DFT results

Within PET-MAD-S 1.6+D3(BJ) (machine-learned potential), rhombohedral Sb₂Te₃ (space group R3̄m, no. 166) ((0001)-plane biaxial strain: -2%) is found to have a volume of 32.1 Å³/atom. When unstrained Sb2Te3 (R-3m) is measured, the volume is 31.24 Å³/atom (diffraction).
Within DFT-PBE, orthorhombic Zn₃SeTe₂ (space group Cmc2₁, no. 36) ((001) plane strained biaxially by +4.5%, remaining dimensions unchanged) is found to have a mean in-plane stress, positive in tension of 4.156 GPa.
CuAlS2 (space group I-42d) (on the lattice of CuAlSe2) was studied in DFT-PBE (remark: without LO-TO splitting), where its highest zone-center phonon equals 340 cm-1.
Within PBE+D3(BJ), rhombohedral B₃Al₂P₅ (space group R3m, no. 160) (remark: doubtful: it includes the strain energy of another functional's geometry) is found to have a formation energy of -0.23 eV/atom.
Within DFT-PBEsol, KScSn2O6 (space group Amm2) is found to have a hole mass (harmonic mean over directions) of 1.559 m_e.
Within PBE+D3(BJ), trigonal W₃NbSSe₇ (space group P3m1, no. 156) (uniaxial strain ε = -1% along [11̄00]) is found to have a mean transverse strain of 0.170 %.
Within DFT (LDA), cubic Ti (space group Fm3̄m, no. 225) is found to have a computed band gap of 0.00 eV. As measured, Ti (hexagonal) has a band gap of 0 eV (a metal, no gap).
Within PET-OMat-S (machine-learned potential), orthorhombic Co₃Ir (space group Cmc2₁, no. 36) ((001)-plane biaxial strain: +0.8%) is found to have a volume of 12.0 Å³/atom.
orthorhombic SnZrO₄ (space group Cmmm, no. 65) ((010)-plane biaxial strain: -1%) was studied in DFT-PBEsol, where its energy relative to the unstrained cell equals 4.690 meV/atom.
Within DFT-PBEsol, tetragonal TiNbSr₂O₆ (space group P4/mmm, no. 123) ((001)-plane biaxial strain: +1%) is found to have a volume of 12.6 Å³/atom.
Within SCAN, tetragonal Al₂CoPt (space group P4/mmm, no. 123) is found to have a density of states within about 0.2 eV of the Fermi level of 0.296 states/eV per atom, a mean Fermi velocity of 7.571 10⁵ m/s, a spin polarisation near the Fermi level of 18.45 % and a largest spin moment on one atom of 0.975 μB.
tetragonal NaBrF (space group I4/mmm, no. 139) (at a pressure of 1.5 GPa) was studied in rSCAN, where its computed band gap equals 0.92 eV.
Within GFN1-xTB (tight binding), monoclinic B₈N₇P (space group Cm, no. 8) is found to have a computed band gap of 3.63 eV.
B2NP (space group R3m) (+0.8% biaxial strain in the (11-20) plane) was studied in DFT-PBEsol, where its lattice constant a equals 2.908 Å, its lattice constant c equals 14.53 Å, its density equals 3.135 g/cm³, its mean distance to the nearest neighbour equals 1.688 Å, its shortest distance from P to its first shell of neighbours equals 1.851 Å and its longest distance from P to its first shell of neighbours equals 1.976 Å.
Within DFT-PBE, ferroelectric TaLiO₃ (space group R3c, no. 161) ((0001)-plane biaxial strain: +2.4%) is found to have a lowest optical phonon at the zone centre (negative if imaginary) of 126.5 cm⁻¹.
rock-salt CaO (space group Fm-3m) (at 0.5 GPa) was studied in HSE06+D3(BJ), where its computed smallest direct gap equals 5.772 eV. Experiment gives CaO (NaCl type, Fm-3m) at ambient pressure a smallest direct gap of 6.88 eV (single crystal, 2 K, direct gap at X point).
Within DFT-PBEsol, rhombohedral GaInO₃ (space group R3c, no. 161) (uniaxial strain ε = +0.8% along [112̄0]) is found to have a lowest optical phonon at the zone centre (negative if imaginary) of 132.6 cm⁻¹.
orthorhombic TaAgCs₂S₄ (space group Fddd, no. 70) (uniaxial strain ε = +3% along [100]) was studied in DFT-PBEsol, where its hole mass (harmonic mean over directions) equals 1.592 m_e, its energy relative to the unstrained cell equals 4.818 meV/atom and its uniaxial stress, positive in tension equals 1.631 GPa.
tetragonal PdPt₆Li (space group P4/mmm, no. 123) was studied in DFT-PBE, where its formation energy equals -0.21 eV/atom.
rhombohedral Hg₇S₄Se₃ (space group R3m, no. 160) was studied in PET-OMAD-S+D3(BJ) (machine-learned potential), where its bulk modulus equals 59 GPa.
Within DFT-PBE, tetragonal Al₂GaInSb₄ (space group P4̄m2, no. 115) (uniaxial strain ε = +2% along [110]) is found to have an energy relative to the unstrained cell of 1.935 meV/atom and a uniaxial stress, positive in tension of 1.011 GPa.
Within Tersoff (force field), monoclinic GeSi₃ (space group P2/m, no. 10) (+1% uniaxial deformation along [100], cell otherwise fixed) is found to have a lowest optical phonon at the zone centre (negative if imaginary) of 132.3 cm⁻¹.
Within rev-vdW-DF2, YScGa4N6 (space group Cm) (+2.4% biaxial strain in the (001) plane) is found to have an electron effective mass of 0.40 m_e.
Within DFT (LDA), hexagonal CdPbS₂ (space group P6̄m2, no. 187) (remark: doubtful: it includes the strain energy of another functional's geometry) is found to have a formation energy of -0.34 eV/atom.